First-principles data

## hexagonal Mg₂Rh₃Si in P6₃/mmc, #194
r2SCAN results
bulk modulus: 158 GPa

## pyroxmangite (MnSiO₃)
r2SCAN+U results
bulk modulus: 99 GPa
observed: MnSiO3 (clinopyroxene P21/c): bulk modulus 102 GPa

## orthorhombic TbPt₄Ag in Cmmm, #65
r2SCAN results
bulk modulus: 160 GPa

## cubic perovskite SrFeO3 in Pm-3m
r2SCAN+rVV10 results
bulk modulus: 161 GPa
observed: bulk modulus 146 GPa

## triclinic Ni₅Pt₆ in P1, #1
r2SCAN results
bulk modulus: 219 GPa

## orthorhombic Cu₃NbTe₂Se₂ in Cmm2, #35
r2SCAN results
bulk modulus: 37 GPa

## monoclinic Zn₃TeSe₂ in Cc, #9
r2SCAN+rVV10 results
bulk modulus: 62 GPa

## InSbSe in Pm
r2SCAN results
bulk modulus: 16 GPa

## CaSbO3 in P21/c
r2SCAN results
bulk modulus: 141 GPa

## monoclinic Cu₂Ga₂TeSe₃ in C2, #5
r2SCAN+rVV10 results
bulk modulus: 68 GPa

## TbNiGe in Pnma
r2SCAN results
bulk modulus: 111 GPa

## hexagonal AuZn₅ in P6̄2m, #189
r2SCAN results
bulk modulus: 112 GPa

## tetragonal LaInO in P4/nmm, #129
r2SCAN results
bulk modulus: 57 GPa

## hexagonal HoAuIn in P6̄2m, #189
PBEsol results
bulk modulus: 98 GPa

## Hf4Ru5In in R-3m
r2SCAN results
bulk modulus: 207 GPa

## orthorhombic ZrMnAs in Pnma, #62
r2SCAN+rVV10 results
bulk modulus: 118 GPa

## hexagonal KPb₂(CO₃)₂F in P6₃/mmc, #194
r2SCAN+rVV10 results
bulk modulus: 60 GPa

## RbUBr6 in R-3
r2SCAN+rVV10 results
bulk modulus: 14 GPa

## orthorhombic SrSCl in Cmce, #64
r2SCAN results
bulk modulus: 43 GPa

## cubic AcS in Fm3̄m, #225
r2SCAN results
bulk modulus: 79 GPa

## orthorhombic Pd₂GaTe in Pmc2₁, #26
r2SCAN results
bulk modulus: 89 GPa

## CaAl2Si2-type BaCd₂As₂
r2SCAN results
bulk modulus: 50 GPa

## WIr2Zn in Pmm2
r2SCAN results
bulk modulus: 286 GPa

## Sr-åkermanite (Sr₂MgSi₂O₇) in P4̄2₁m, #113
r2SCAN results
bulk modulus: 95 GPa
observed: bulk modulus 107 GPa (high-pressure synchrotron X-ray diffraction)

## monoclinic PdAg₂ in C2/m, #12
r2SCAN results
bulk modulus: 127 GPa

## rhombohedral SrSn₃Se₄ in R3̄m, #166
r2SCAN results
bulk modulus: 51 GPa

## hexagonal Zr₆CoAs₂ in P6̄2m, #189
r2SCAN+rVV10 results
bulk modulus: 134 GPa

## tetragonal Ba₂Nb₅O₉ in P4/mmm, #123
PBEsol results
bulk modulus: 197 GPa

## rhombohedral K₄BaI₆ in R3̄c, #167
r2SCAN+rVV10 results
bulk modulus: 12 GPa

## tetragonal Nb₇SbSi₈O₃₂ in I4̄2m, #121
r2SCAN results
bulk modulus: 209 GPa

## hexagonal Ca₃GaN₃ in P6₃/m, #176
r2SCAN results
bulk modulus: 87 GPa

## tetragonal La₅N₄ in I4/m, #87
r2SCAN results
bulk modulus: 87 GPa